formula; space group; system; theory; remark; result; expt.
Ca3IrO6; Fm-3m; -; PBEsol; doubtful; atomic volume 13.3 Å^3/atom; -
Ag15Cl3P4S16; I-43d; +3% biaxial strain in (110), no Poisson relaxation; HSE06; -; "theoretical minimum direct band gap 2.421 eV; energy difference ΔE with respect to the unstrained lattice 12.18 meV atom⁻¹; average of the two in-plane principal stresses (tension taken as positive) 2.701 GPa"; -
CdSSeSn; P6_3mc; -; MS0; -; "lowest photon energy hν with α ≥ 10 μm⁻¹ 1.773 eV; R(589 nm) 27.24 %; refractive index at 589 nm 2.969; extinction coefficient at 589 nm 0.754; refractive index at 193 nm 1.973; extinction coefficient at 193 nm 1.825"; -
ClOV; -; isolated sheet, biaxially strained in plane by +1.2%; WC; -; "electronic density of states near the Fermi level (within about 0.2 eV) 0.859 states/eV per atom; DOS spin polarization near EF 100 %; maximum site-projected spin moment 1.522 μ_B"; -
Co6CuTi5; Immm; -1.5% uniaxial strain parallel to [001]; PBEsol; -; atomic volume 12.2 Å^3/atom; -
rock-salt SnTe; Fm-3m; +1% uniaxial strain parallel to [111]; r²SCAN; -; "lattice parameter a 6.383 Å; calculated density 6.292 g/cm^3; nearest-neighbor distance averaged over all atoms 3.191 Å; minimum first-shell distance around Te 3.191 Å; first-shell Te bond distance (max.) 3.191 Å; mean transverse strain ε_trans -0.333 %"; unstrained SnTe (Fm-3m): a = 6.313 Å (300 K), density 6.478 g/cm³
Ag2BePbSe4; I-4; -; HSE06; -; theoretical energy gap 0.62 eV; -
AgInSr6; I4/mmm; -0.75% uniaxial strain parallel to [110]; r²SCAN; -; "lattice parameter a 5.787 Å; unit-cell parameter c 20.80 Å; calculated density 3.568 g/cm^3; nearest-neighbor distance averaged over all atoms 3.606 Å; minimum first-shell distance around Ag 3.450 Å; first-shell Ag bond distance (max.) 3.450 Å"; -
C13H10N4O5; C2; -; LDA; -; theoretical energy gap 1.74 eV; -
CuIn4Ir3La2; P-4m2; -; PET-OMat-S (machine-learned potential); -; atomic volume 22.3 Å^3/atom; -
C12H12N2Se2; P-1; under 3 GPa pressure; LDA; -; electron effective mass 1.28 m_0; -
O6RuSr2Zr; Fm-3m; -; r²SCAN+rVV10; -; formation energy from the elements -2.92 eV per atom; -
Pd3Sc2Y; P4/mmm; -; PET-OMat-S (machine-learned potential); without LO-TO splitting; top zone-centre optical mode 231 cm⁻¹; -
NbRh2Ru2W; Imm2; -; r²SCAN; -; electronic density of states near the Fermi level (within about 0.2 eV) 1.250 states/eV per atom; -
CrO2Sr; P4/mmm; +1% biaxial strain parallel to (100); HSE06; -; "unit-cell parameter c 3.467 Å; calculated density 5.126 g/cm^3; nearest-neighbor distance averaged over all atoms 2.158 Å; minimum first-shell distance around Cr 1.988 Å; first-shell Cr bond distance (max.) 2.017 Å; out-of-plane strain ε⊥ for the (100) orientation -0.415 %"; -
Cu2CdSiS4; Pmn21; +0.75% biaxial strain in the (010) plane; HSE06; -; theoretical energy gap 2.31 eV; unstrained Cu2CdSiS4 (Pmn21): optical gap 2.52 eV (at an unstated temperature, by diffuse reflectance spectroscopy)